1. CSi₃(112̄0) surface (P3m1, No. 156), 5.1 Å slab: LDA vacuum work function 5.3 eV
2. HgCu₂Br₄ (I4̄2m, No. 121), Ag at the Hg position (Ag_{Hg}), sublattice concentration 1/5: PBEsol calculated widest DOS gap near the Fermi level EF 0.277 eV, calculated HOMO-LUMO energy gap ΔEHL 0.000 eV
3. CdMg₃F₈ (P2/m, No. 10), neutral F vacancy (V_{F}) (site 4 of 4), 24 atoms per supercell: HSE06 calculated widest DOS gap near the Fermi level EF 5.033 eV, calculated HOMO-LUMO energy gap ΔEHL 0.000 eV
4. AuNi₂Ir(110) surface (Pmmm, No. 47), 8.7 Å slab: LDA (remark: doubtful: it includes the strain energy of another functional's geometry) E_surf 2.4 J m⁻²
5. PbSnSi₄C₅Ge (Pm, No. 6): revTPSS (remark: doubtful: it includes the strain energy of another functional's geometry) formation energy referenced to the Pm phases of Sn₂Si₄C₅Ge and Pb₂Si₄C₅Ge -9.667 meV/atom
6. TaScC₂(112̄0) surface (R3̄m, No. 166), 4.8 Å slab: PBEsol average distance from each atom to its closest neighbor 2.156 Å, separation of the film's two opposite outermost atomic planes 3.153 Å, closest atom–atom distance 2.108 Å
7. Cu₃Co (Pmmm, No. 47): EAM (force field) average volume per atom 12 Å³/atom
8. ZrSnS2Se2 (P2/m), sheet, 2 layers: PBE+D3(BJ) vacuum work function 6.1 eV
9. C49 hafnium disilicide(100) surface (Cmcm, No. 63), 7.3 Å slab: PBEsol average distance from each atom to its closest neighbor 2.506 Å, separation of the film's two opposite outermost atomic planes 6.022 Å, closest atom–atom distance 2.342 Å
10. HfZr2N3 (Immm), (010) surface, 9.1 Å film: PBE DOS within ~0.2 eV of EF 0.400 states/eV per atom
11. CdZnTe2 (P3m1), B substituting for Zn, under +1.5% of biaxial strain in the (0001) plane, 1 in 9: PBEsol (remark: doubtful) energy of substitution 3.4 eV
12. CoRh(112̄0) surface (P6̄m2, No. 187), 8.0 Å slab: RPBE (remark: doubtful: it includes the strain energy of another functional's geometry) E_surf 2.1 J m⁻²
13. Sr₂SeS (P4/mmm, No. 123): r2SCAN CBM effective mass 0.40 mₑ
14. Ru₂LuSi₂(100) surface (I4/mmm, No. 139), 6.2 Å slab: PBEsol (remark: doubtful: it includes the strain energy of another functional's geometry) E_surf 2.6 J m⁻²
15. BN (P-6m2), sheet, 3 layers: revPBE EA 1.2 eV [observed: BN (cubic, F-43m): electron affinity = -0.3 eV]
16. TiZrGe₂Si₂(100) surface (C2, No. 5), 6.6 Å slab: PBEsol E_surf 1.7 J m⁻²
17. NaSnN (P63mc), (11-20) surface, 8.3 Å film: vdW-DF-C09 EA 2.6 eV
18. LaBa₂SbO₆ (C2/m, No. 12): PBE0@PBE calculated band gap 6.6 eV
19. stishovite (silica): PBEsol average volume per atom 8 Å³/atom [observed: volume = 7.75 Å³/atom (diffraction)]
20. In₂SbGa₆Al₃P₁₂ (C2, No. 5): PET-OMAD-S (machine-learned potential) arithmetic mean of the Voigt and Reuss shear moduli 26.74 GPa, Young's modulus E in the Hill approximation 71.33 GPa, highest zone-center phonon frequency of the computed cell 415.5 cm⁻¹, isotropic Poisson ratio (VRH) 0.334, isotropic aggregate VP 5.237 km/s, S-wave velocity of the polycrystalline material 2.616 km/s
21. SnGeO₄ (Cmmm, No. 65), F at the O position (F_{O}) (next to 1 Ge and 2 Sn), sublattice concentration 1/16: PBE lattice parameter a 6.676 Å, b-axis length 6.654 Å, lattice constant c 3.117 Å, average bond length at the dopant site (3 nearest neighbors) 2.173 Å, change in cell volume per atom 3.428 %
22. ZnMg₃O₄(112̄0) surface (P3m1, No. 156), 4.9 Å slab: r2SCAN+D4 (remark: doubtful: it includes the strain energy of another functional's geometry) E_surf 1.5 J m⁻²
23. Si₂GeSn(112̄0) surface (P3m1, No. 156), hydrogen-terminated film, 4.1 Å thick: PBEsol γ (relative to bulk and molecular H₂) 0.224 J m⁻²
24. MoPt2-type Pt₂V(001) surface, 4.2 Å slab: r2SCAN+rVV10 vacuum work function 5.6 eV
25. iridium oxide (P4₂/mnm, No. 136), N at the O position (N_{O}), sublattice concentration 1/16: PBEsol energy of substitution 1.7 eV
26. CoAl, (100) film, about 8 Å thick (on the ordered crystal's own axes), with Ge for the outermost Al: r2SCAN (remark: doubtful) vacuum work function 4.7 eV
27. cubic boron phosphide: r2SCAN average volume per atom 12 Å³/atom [observed: volume = 11.77 Å³/atom (diffraction)]
28. tantalum hemicarbide (Pbcn, No. 60): WC DOS within ~0.4 eV of EF 0.362 states/eV per atom
29. ZnCdSSe(112̄0) surface (R3m, No. 160), 6.1 Å slab: PBE+D3(BJ) EA 4.0 eV
30. rock-salt NaBr (Fm-3m), (001) surface, 6.0 Å film: PBE EA 2.2 eV [observed: NaBr (Fm-3m): electron affinity = 0.4 eV (experimental parameter quoted from the review by Poole et al.)]
31. GaAlIn₂Te₄ (P3m1, No. 156): rSCAN harmonic average of the effective mass of holes over crystal directions 0.278 mₑ
32. NaGeTaO₅ (C2/c, No. 15): MACE-MPA-0 (machine-learned potential) formation energy from the elements -2.5 eV/atom